Computed values

When Nb6Ga2C (space group P4/mmm) is calculated with HSE12s, the average volume per atom is 16.0 A^3/atom.
When PbSi3CGe3 (space group Pmm2) is calculated with DFT-HSE06 (remark: doubtful), the theoretical lowest direct band-gap energy E_dir is 0.622 eV.
We ran r²SCAN+rVV10 on V2In (space group I4/mmm) and found that its N(E) within ~0.2 eV of E_F is 0.630 states/eV per atom and its Fermi-surface average of v_F is 3.820 10⁵ m/s.
We ran HISS on Al3B2NP4 (space group R3m) and found that its theoretical bandgap is 1.10 eV.
We ran MACE-MPA-0 (machine-learned potential) on Ta2MoW3 (space group Cmmm) (remark: without LO-TO splitting) and found that its maximum zone-center phonon frequency (no LO-TO splitting) is 215 cm^-1.
We ran PBEsol0+SOC on Al4GeHfO10 (space group Amm2) and found that its theoretical bandgap is 6.77 eV.
We ran DFT-HSE06 on GeSi3C3Sn (space group Pm) and found that its ΔE_f is 0.28 eV/atom.
When Nb2VAu9 (space group P-3m1) is calculated with PBEsol+SOC (remark: doubtful: a missing or small moment may come from starting with too little spin, or none), the total magnetic moment per atom is 0.24 Bohr magnetons per atom.
We ran DFT-r2SCAN on GaSc3N4 (space group R-3m) and found that its density is 4.941 g/cm^3, its mean NN distance is 2.211 angstrom, its lattice parameter a is 3.155 angstrom, its length of lattice vector c is 30.48 angstrom and its mean distance between the scandium site and the 6 closest atoms is 2.238 angstrom.
We ran DFT-r2SCAN on YBiO4 (space group C2/c) and found that its electron band mass is 0.36 m0.
When V6Mo (space group R-3) (ε_biax = +3% in the (0001) plane) is calculated with DFT-PBEsol, the lowest optical phonon frequency at Γ (imaginary shown as negative) is 157.2 cm^-1.
When two-layer pseudowollastonite (monocalcium silicate) (space group C2/c) (+1.2% uniaxial strain parallel to [001]) is calculated with DFT-r2SCAN, the energy relative to the unstrained structure is 0.715 meV atom⁻¹ and the axial stress under uniaxial loading (tensile positive) is 1.460 GPa.
Measurements on WMoS4 (alloy, P63/mmc) find a band gap of 1.4 eV (photoluminescence at ambient conditions). When WMoS4 (space group P-6m2) is calculated with HSE06+D3(BJ), the theoretical bandgap is 1.24 eV.
In the lab, Se (P3121) shows a = 4.36, c = 4.95 Å (298 K, crystalline) and a density of 4.79 g/cm³ (hexagonal (metallic)). We ran r²SCAN+D3(BJ) on trigonal elemental selenium and found that its length of lattice vector c is 5.021 angstrom, its density is 4.854 g/cm^3, its mean NN distance is 2.384 angstrom, its minimum first-shell coordination distance d_min of Se is 2.384 angstrom and its distance from selenium to the furthest atom in its first coordination sphere is 2.384 angstrom.
We ran PET-OMat-S+D3(BJ) (machine-learned potential) on bismuth disulfide (BiS2) (space group P2_1) and found that its average volume per atom is 23.1 A^3/atom.
We ran DFT-r2SCAN on InGa2N2As (space group P3m1) (P = 10 GPa) and found that its N(E) within ~0.2 eV of E_F is 0.071 states/eV per atom.
When GaAl2P3 (space group Imm2) (at 2 GPa) is calculated with DFT-PBEsol, the average volume per atom is 19.9 A^3/atom.
When Zn2SiO4 (Imma) is measured, the volume is 9.90 Å³/atom (diffraction). We ran DFT-PBEsol on zinc orthosilicate-V and found that its average volume per atom is 9.9 A^3/atom.
When SrCuPF (space group P4/nmm) is calculated with DFT (LDA) (remark: doubtful: it includes the strain energy of another functional's geometry), the ΔE_f is -1.91 eV/atom.
We ran MACE-MPA-0 (machine-learned potential) on PtSi2 (space group Pnnm) (remark: without LO-TO splitting) and found that its maximum zone-center phonon frequency (no LO-TO splitting) is 419 cm^-1.
When WZnAl2 (space group I-4m2) is calculated with WC, the average volume per atom is 14.5 A^3/atom.
When Au2Al2SeTe3 (space group P3m1) is calculated with rVV10, the theoretical bandgap is 0.00 eV.
We ran DFT-r2SCAN on ZnZr6Sn (space group P-6m2) and found that its average volume per atom is 21.5 A^3/atom.
When TiGeO4 (space group Cmmm) (+1.5% uniaxial strain parallel to [001]) is calculated with DFT-HSE06, the theoretical bandgap is 2.83 eV.
When Y2PdPtAu2Ag2 (space group C222) is calculated with HISS, the theoretical bandgap is 0.00 eV.
We ran DFT-r2SCAN on Pb2TiNbO6 (space group P4/mmm) (ε_biax = +2% in the (001) plane) and found that its N(E) within ~0.2 eV of E_F is 0.259 states/eV per atom, its energy relative to the unstrained structure is 11.13 meV atom⁻¹ and its average in-plane stress (tensile positive) is 6.686 GPa.
We ran DFT-HSE06 on Sn6SSe3Te2 (space group Pmm2) (on the lattice of Pb6SSe3Te2) and found that its theoretical lowest direct band-gap energy E_dir is 0.165 eV.
When Ca2CdCuGa6 (space group C222) is calculated with HISS, the average volume per atom is 19.7 A^3/atom.
We ran PET-OMat-S (machine-learned potential) on Sr3V2O6 (space group I4/mmm) and found that its average volume per atom is 14.6 A^3/atom.
When Zr2Pt2PbSi (space group R3m) is calculated with DFT-PBEsol (remark: doubtful), the static dielectric constant ε_0 is 22.3.
When Hf2CS (space group R3m) is calculated with DFT (LDA), the ΔE_f is -1.58 eV/atom.
When Ca2ZnPAs (space group Cmc2_1) is calculated with MACE-MPA-0 (machine-learned potential), the average volume per atom is 23.1 A^3/atom.